Relaxed structures from a DFT study of Sr on B's site in BP (F-43m)

They can include metastable forms and reference structures, such as a clean host or a free molecule. Learned potentials proposed many of the starting structures, and made any amorphous part.

A periodic cell (B26P27Sr, charge +2, net moment 1 μB), relaxed in HSE06:
54
Lattice="-6.8043 0 6.8043 0 6.8043 6.8043 -6.8043 6.8043 0" pbc="T T T"
Sr -6.814 6.801 0.819
P -3.411 3.394 3.324
P -5.707 5.689 3.341
P -7.92 7.904 3.341
B -2.269 2.253 4.447
B -4.554 4.535 4.446
B -0.048 4.547 4.51
B -6.813 6.796 4.511
B -2.262 6.756 4.506
B -4.537 9.075 4.549
P -5.679 3.434 5.602
P -7.943 5.665 5.639
P -3.454 5.665 5.599
P -10.173 7.927 5.599
P -5.683 7.928 5.639
P -7.947 10.159 5.602
B -4.495 2.305 6.63
B -2.327 4.484 6.63
B -6.801 4.538 6.773
B -9.072 6.806 6.772
B -4.555 6.787 6.772
B -6.825 9.055 6.773
P -7.928 3.399 7.883
P -10.213 5.68 7.883
P -5.684 5.669 7.907
P -7.942 7.924 7.907
P -3.414 7.912 7.884
P -5.698 10.194 7.883
P -10.216 10.198 8.071
P -11.944 8.471 8.242
P -8.487 11.925 8.242
B -9.081 4.529 9.017
B -6.813 6.796 9.043
B -4.545 9.064 9.017
B -6.774 2.341 9.074
B -4.592 4.575 9.114
B -11.273 6.832 9.074
B -2.353 6.76 9.075
B -9.034 9.018 9.114
B -6.852 11.252 9.074
P -7.955 5.654 10.146
P -5.671 7.938 10.146
P -10.173 7.921 10.248
P -12.496 10.245 10.25
P -7.935 10.153 10.249
P -10.258 12.477 10.248
B -4.561 6.836 11.31
B -6.773 9.047 11.314
B -9.09 11.322 11.353
P -8.001 7.98 12.301
P -12.434 12.421 12.304
P -10.216 10.199 12.492
B -9.059 9.043 13.572
B -11.372 11.355 13.571

A periodic cell (B26P27Sr, charge +1), relaxed in HSE06:
54
Lattice="-6.8043 0 6.8043 0 6.8043 6.8043 -6.8043 6.8043 0" pbc="T T T"
Sr -6.812 6.802 0.828
P -3.411 3.395 3.321
P -5.707 5.69 3.329
P -7.92 7.903 3.33
B -2.265 2.251 4.443
B -4.559 4.538 4.442
B -6.813 6.797 4.505
B -4.54 9.073 4.541
P -5.684 3.432 5.593
P -7.943 5.666 5.635
P -3.455 5.668 5.59
P -10.172 7.924 5.59
P -5.684 7.927 5.635
P -7.943 10.161 5.594
B -4.496 2.304 6.613
B -2.326 4.486 6.614
B -6.801 4.539 6.773
B -9.071 6.806 6.773
B -4.556 6.786 6.773
B -6.826 9.054 6.773
P -7.936 3.398 7.879
P -10.213 5.674 7.88
P -5.684 5.668 7.913
P -7.942 7.925 7.913
P -3.414 7.919 7.881
P -5.691 10.195 7.879
P -10.218 10.196 8.073
P -11.939 8.478 8.224
P -8.489 11.922 8.221
B -9.075 4.535 9.022
B -4.552 9.058 9.022
B -6.773 2.345 9.071
B -4.592 4.575 9.121
B -11.271 6.835 9.07
B -6.814 6.796 9.054
B -2.354 6.758 9.069
B -9.035 9.017 9.121
B -6.853 11.249 9.069
P -7.952 5.658 10.168
P -10.176 7.907 10.249
P -5.675 7.934 10.167
P -7.922 10.155 10.249
P -10.255 12.489 10.247
P -12.51 10.244 10.251
B -6.829 4.547 11.324
B -9.07 6.781 11.316
B -4.557 6.811 11.316
B -6.798 9.046 11.322
B -9.087 11.325 11.344
P -7.99 7.965 12.36
P -12.441 12.434 12.363
P -10.215 10.198 12.482
B -9.072 9.054 13.555
B -11.359 11.342 13.554

A periodic cell (B26P27Sr, net moment 1 μB), relaxed in HSE06:
54
Lattice="-6.8043 0 6.8043 0 6.8043 6.8043 -6.8043 6.8043 0" pbc="T T T"
Sr -6.805 6.807 0.819
P -3.401 3.405 3.338
P -5.684 5.687 3.355
P -7.923 7.927 3.355
B -2.263 2.269 4.476
B -4.54 4.54 4.476
B -6.803 6.807 4.515
P -5.68 3.417 5.604
P -7.938 5.672 5.638
P -3.417 5.683 5.602
P -10.19 7.931 5.602
P -5.668 7.942 5.638
P -7.926 10.197 5.604
B -4.506 2.299 6.652
B -2.296 4.511 6.652
B -6.794 4.541 6.773
B -9.069 6.816 6.773
B -4.537 6.798 6.773
B -6.812 9.072 6.773
P -7.928 3.402 7.886
P -10.209 5.682 7.887
P -5.67 5.675 7.906
P -7.936 7.939 7.906
P -3.397 7.931 7.887
P -10.205 10.209 7.949
P -5.678 10.211 7.886
P -11.923 8.495 8.305
P -8.487 11.924 8.305
B -9.067 4.543 9.027
B -6.803 6.807 9.044
B -4.539 9.071 9.027
B -6.787 2.344 9.092
B -4.559 4.563 9.078
B -11.272 6.822 9.091
B -2.334 6.792 9.091
B -9.047 9.051 9.078
B -6.819 11.27 9.091
P -7.939 5.672 10.167
P -10.164 7.925 10.225
P -5.667 7.942 10.167
P -7.919 10.165 10.227
P -12.491 10.253 10.227
P -10.246 12.493 10.225
B -6.804 4.55 11.313
B -9.065 6.805 11.307
B -4.541 6.808 11.308
B -11.334 9.082 11.336
B -6.803 9.064 11.313
B -9.076 11.336 11.335
P -7.982 7.977 12.356
P -12.429 12.441 12.356
P -10.205 10.209 12.471
B -9.064 9.068 13.551
B -11.346 11.35 13.551

A periodic cell (B26P27Sr, charge -1), relaxed in HSE06 with forces of up to 0.12 eV/Å left:
54
Lattice="-6.8043 0 6.8043 0 6.8043 6.8043 -6.8043 6.8043 0" pbc="T T T"
Sr -6.804 6.811 0.81
P -3.401 3.405 3.348
P -5.673 5.676 3.37
P -7.934 7.938 3.371
B -2.269 2.275 4.498
B -4.533 4.535 4.498
B -6.803 6.807 4.519
P -5.686 3.398 5.608
P -7.943 5.667 5.637
P -3.396 5.686 5.607
P -10.211 7.927 5.607
P -5.663 7.947 5.637
P -7.921 10.216 5.608
B -4.521 2.289 6.672
B -2.281 4.52 6.672
B -6.795 4.537 6.771
B -9.075 6.816 6.771
B -4.532 6.798 6.771
B -6.811 9.077 6.771
P -7.93 3.398 7.888
P -10.213 5.68 7.89
P -5.666 5.67 7.903
P -7.94 7.944 7.903
P -3.393 7.933 7.89
P -10.205 10.209 7.856
P -5.676 10.216 7.888
P -11.907 8.511 8.377
P -8.504 11.906 8.377
B -9.068 4.542 9.03
B -4.541 4.545 9.046
B -6.803 6.807 9.037
B -9.064 9.069 9.046
B -4.538 9.071 9.029
B -6.808 2.335 9.103
B -11.281 6.801 9.101
B -2.325 6.812 9.102
B -6.797 11.28 9.102
P -7.936 5.673 10.167
P -10.168 7.929 10.201
P -5.67 7.94 10.167
P -12.486 10.25 10.203
P -7.924 10.169 10.202
P -10.243 12.489 10.202
B -6.789 4.543 11.305
B -9.071 6.82 11.3
B -4.536 6.793 11.301
B -11.333 9.083 11.328
B -6.817 9.072 11.304
B -9.077 11.335 11.328
P -7.982 7.98 12.352
P -12.43 12.439 12.355
P -10.205 10.209 12.464
B -9.067 9.071 13.548
B -11.343 11.347 13.548

A periodic cell (B26P27Sr, charge +3), relaxed in HSE06:
54
Lattice="-6.8043 0 6.8043 0 6.8043 6.8043 -6.8043 6.8043 0" pbc="T T T"
B -4.566 4.569 0.01
Sr -0.353 0.443 0.401
B -2.249 4.496 2.248
B -6.728 4.495 2.259
B -4.476 6.705 2.274
P -3.377 3.366 3.371
P -5.655 5.649 3.413
P -7.903 7.898 3.382
B -4.516 4.482 4.515
B -9.092 4.551 4.544
B -2.248 6.684 4.506
B -6.782 6.787 4.529
B -9.049 9.045 4.506
P -7.923 5.663 5.65
P -10.17 7.906 5.636
P -5.66 7.93 5.648
P -7.912 10.168 5.635
P -5.67 3.38 5.665
P -3.42 5.643 5.656
B -2.254 4.492 6.726
B -11.282 9.055 6.743
B -6.79 4.529 6.782
B -9.05 6.789 6.79
B -4.538 6.788 6.779
B -6.791 9.053 6.789
P -7.903 3.391 7.895
P -10.162 5.641 7.91
P -5.666 5.661 7.91
P -7.914 7.917 7.903
P -3.406 7.906 7.895
P -5.648 10.172 7.907
P -10.202 10.207 7.971
P -11.95 8.289 8.341
P -8.276 12.007 8.27
B -6.796 6.789 9.046
B -9.03 9.057 9.035
B -4.552 4.552 9.081
B -13.56 9.104 9.107
B -4.514 9.051 9.052
B -9.096 13.575 9.083
P -7.911 5.632 10.153
P -5.648 7.907 10.158
P -10.187 8.025 10.205
P -7.973 10.203 10.198
P -12.49 10.257 10.239
P -10.246 12.48 10.228
B -6.805 4.547 11.346
B -4.541 6.808 11.335
B -6.748 9.041 11.295
B -11.355 9.114 11.358
P -8.35 8.287 11.967
P -12.442 12.448 12.407
P -10.256 10.268 12.492
B -9.127 9.114 13.562

A periodic cell (B26P27Sr, charge +2, net moment 1 μB), relaxed in DD-RSH-CAM with forces of up to 0.11 eV/Å left:
54
Lattice="-6.8043 0 6.8043 0 6.8043 6.8043 -6.8043 6.8043 0" pbc="T T T"
Sr -6.813 6.801 0.821
P -3.411 3.394 3.324
P -5.707 5.69 3.341
P -7.919 7.903 3.341
B -2.269 2.253 4.447
B -4.554 4.535 4.447
B -0.048 4.547 4.511
B -6.813 6.796 4.512
B -2.261 6.756 4.506
B -4.537 9.075 4.549
P -5.68 3.434 5.602
P -7.944 5.665 5.638
P -3.455 5.666 5.599
P -10.172 7.926 5.598
P -5.683 7.928 5.638
P -7.946 10.159 5.602
B -4.497 2.303 6.629
B -2.325 4.486 6.629
B -6.802 4.538 6.773
B -9.072 6.805 6.773
B -4.555 6.788 6.773
B -6.824 9.055 6.773
P -7.929 3.399 7.883
P -10.213 5.68 7.883
P -5.684 5.669 7.906
P -7.942 7.924 7.906
P -3.414 7.913 7.884
P -5.697 10.194 7.883
P -10.216 10.198 8.069
P -11.943 8.473 8.245
P -8.488 11.924 8.245
B -9.081 4.528 9.018
B -6.813 6.796 9.044
B -4.545 9.065 9.017
B -6.776 2.341 9.074
B -4.593 4.576 9.114
B -11.274 6.831 9.074
B -2.352 6.762 9.075
B -9.034 9.017 9.114
B -6.85 11.253 9.073
P -7.955 5.654 10.145
P -5.671 7.939 10.145
P -10.173 7.921 10.247
P -12.496 10.245 10.249
P -7.935 10.153 10.249
P -10.258 12.476 10.248
B -4.561 6.836 11.31
B -6.774 9.046 11.314
B -9.09 11.322 11.353
P -8 7.979 12.303
P -12.434 12.422 12.306
P -10.216 10.199 12.493
B -9.059 9.043 13.572
B -11.372 11.355 13.571

A periodic cell (B26P27Sr, charge +1), relaxed in DD-RSH-CAM:
54
Lattice="-6.8043 0 6.8043 0 6.8043 6.8043 -6.8043 6.8043 0" pbc="T T T"
Sr -6.812 6.802 0.831
P -3.411 3.395 3.321
P -5.707 5.691 3.328
P -7.92 7.903 3.329
B -2.264 2.251 4.443
B -4.559 4.538 4.442
B -6.813 6.797 4.506
B -4.54 9.073 4.541
P -5.685 3.432 5.593
P -7.943 5.665 5.634
P -3.456 5.669 5.589
P -10.172 7.923 5.589
P -5.683 7.927 5.635
P -7.943 10.161 5.594
B -4.498 2.302 6.612
B -2.324 4.488 6.612
B -6.801 4.539 6.773
B -9.071 6.806 6.773
B -4.555 6.787 6.773
B -6.825 9.054 6.773
P -7.936 3.397 7.878
P -10.214 5.674 7.879
P -5.684 5.668 7.912
P -7.942 7.925 7.912
P -3.413 7.919 7.88
P -5.691 10.196 7.878
P -10.218 10.196 8.071
P -11.938 8.479 8.228
P -8.49 11.92 8.224
B -9.075 4.535 9.022
B -4.552 9.059 9.022
B -6.775 2.344 9.071
B -4.593 4.575 9.122
B -11.272 6.833 9.07
B -6.814 6.796 9.053
B -2.353 6.759 9.07
B -9.035 9.017 9.121
B -6.851 11.25 9.07
P -7.952 5.658 10.167
P -10.176 7.907 10.248
P -5.675 7.934 10.165
P -7.922 10.154 10.249
P -10.255 12.489 10.247
P -12.51 10.244 10.251
B -6.829 4.549 11.325
B -9.069 6.781 11.316
B -4.558 6.812 11.316
B -6.798 9.045 11.322
B -9.087 11.324 11.345
P -7.987 7.961 12.361
P -12.444 12.437 12.364
P -10.215 10.198 12.482
B -9.07 9.053 13.553
B -11.36 11.344 13.553

A periodic cell (B26P27Sr, net moment 1 μB), relaxed in DD-RSH-CAM with forces of up to 0.10 eV/Å left:
54
Lattice="-6.8043 0 6.8043 0 6.8043 6.8043 -6.8043 6.8043 0" pbc="T T T"
Sr -6.806 6.806 0.826
P -3.401 3.405 3.337
P -5.684 5.688 3.354
P -7.922 7.926 3.354
B -2.262 2.269 4.476
B -4.54 4.54 4.476
B -6.803 6.807 4.516
P -5.681 3.417 5.603
P -7.938 5.672 5.638
P -3.417 5.683 5.601
P -10.189 7.931 5.601
P -5.668 7.942 5.637
P -7.925 10.197 5.604
B -4.508 2.298 6.65
B -2.294 4.512 6.65
B -6.794 4.542 6.773
B -9.069 6.816 6.773
B -4.537 6.798 6.773
B -6.812 9.072 6.773
P -7.928 3.402 7.885
P -10.21 5.682 7.886
P -5.67 5.675 7.906
P -7.936 7.939 7.906
P -3.396 7.931 7.886
P -5.678 10.212 7.885
P -10.205 10.209 7.95
P -11.921 8.498 8.307
P -8.49 11.921 8.307
B -9.067 4.543 9.027
B -6.803 6.807 9.044
B -4.539 9.071 9.027
B -6.789 2.343 9.092
B -4.559 4.563 9.079
B -11.274 6.82 9.091
B -2.333 6.794 9.091
B -9.047 9.051 9.079
B -6.817 11.271 9.092
P -7.939 5.671 10.165
P -10.165 7.925 10.224
P -5.667 7.942 10.165
P -7.92 10.165 10.226
P -12.491 10.253 10.226
P -10.246 12.493 10.224
B -6.803 4.551 11.313
B -9.065 6.805 11.307
B -4.541 6.808 11.308
B -11.334 9.082 11.336
B -6.803 9.063 11.313
B -9.076 11.336 11.336
P -7.978 7.973 12.357
P -12.433 12.445 12.358
P -10.205 10.209 12.471
B -9.063 9.066 13.55
B -11.347 11.352 13.55

A periodic cell (B26P27Sr, charge -1), relaxed in DD-RSH-CAM with forces of up to 0.13 eV/Å left:
54
Lattice="-6.8043 0 6.8043 0 6.8043 6.8043 -6.8043 6.8043 0" pbc="T T T"
Sr -6.804 6.811 0.818
P -3.401 3.405 3.348
P -5.673 5.676 3.369
P -7.933 7.938 3.37
B -2.269 2.275 4.498
B -4.533 4.534 4.497
B -6.803 6.807 4.52
P -5.686 3.398 5.607
P -7.943 5.667 5.637
P -3.396 5.687 5.606
P -10.21 7.927 5.606
P -5.663 7.947 5.637
P -7.92 10.215 5.607
B -4.522 2.288 6.67
B -2.28 4.521 6.67
B -6.795 4.537 6.771
B -9.075 6.816 6.771
B -4.532 6.798 6.771
B -6.811 9.077 6.771
P -7.929 3.397 7.887
P -10.214 5.68 7.889
P -5.666 5.67 7.903
P -7.94 7.944 7.903
P -3.392 7.932 7.889
P -10.205 10.209 7.859
P -5.677 10.216 7.887
P -11.904 8.515 8.378
P -8.507 11.902 8.378
B -9.068 4.542 9.029
B -4.541 4.545 9.047
B -6.803 6.807 9.037
B -9.065 9.069 9.047
B -4.538 9.071 9.029
B -6.809 2.334 9.103
B -11.282 6.8 9.101
B -2.324 6.813 9.102
B -6.797 11.281 9.102
P -7.936 5.673 10.165
P -10.168 7.93 10.201
P -5.67 7.94 10.166
P -12.485 10.25 10.203
P -7.925 10.169 10.202
P -10.243 12.488 10.202
B -6.789 4.543 11.305
B -9.07 6.821 11.3
B -4.537 6.793 11.301
B -11.333 9.083 11.329
B -6.817 9.071 11.304
B -9.077 11.335 11.328
P -7.977 7.975 12.355
P -12.435 12.444 12.358
P -10.205 10.209 12.464
B -9.066 9.07 13.546
B -11.344 11.348 13.546

A periodic cell (B26P27Sr, charge +3), relaxed in DD-RSH-CAM:
54
Lattice="-6.8043 0 6.8043 0 6.8043 6.8043 -6.8043 6.8043 0" pbc="T T T"
B -4.567 4.569 0.011
Sr -0.353 0.446 0.396
B -2.249 4.496 2.25
B -6.726 4.496 2.259
B -4.478 6.703 2.273
P -3.377 3.366 3.372
P -5.655 5.649 3.413
P -7.903 7.898 3.381
B -4.516 4.481 4.516
B -9.091 4.55 4.544
B -2.248 6.683 4.508
B -6.782 6.787 4.528
B -9.049 9.045 4.507
P -7.923 5.663 5.649
P -10.17 7.905 5.637
P -5.66 7.93 5.647
P -7.911 10.168 5.635
P -5.67 3.379 5.666
P -3.42 5.643 5.657
B -2.254 4.492 6.724
B -11.283 9.053 6.742
B -6.79 4.529 6.782
B -9.05 6.789 6.791
B -4.538 6.788 6.78
B -6.79 9.053 6.789
P -7.903 3.392 7.895
P -10.161 5.641 7.91
P -5.667 5.662 7.91
P -7.914 7.917 7.903
P -3.406 7.906 7.895
P -5.648 10.172 7.908
P -10.202 10.206 7.969
P -11.951 8.289 8.342
P -8.275 12.008 8.269
B -6.796 6.79 9.047
B -9.03 9.057 9.036
B -4.552 4.552 9.08
B -13.563 9.104 9.106
B -4.514 9.051 9.054
B -9.095 13.577 9.082
P -7.911 5.633 10.153
P -5.648 7.908 10.158
P -10.186 8.023 10.206
P -7.97 10.202 10.199
P -12.49 10.256 10.238
P -10.246 12.479 10.227
B -6.805 4.547 11.346
B -4.541 6.809 11.334
B -6.747 9.04 11.297
B -11.354 9.113 11.357
P -8.355 8.292 11.966
P -12.44 12.446 12.405
P -10.256 10.268 12.492
B -9.128 9.115 13.565
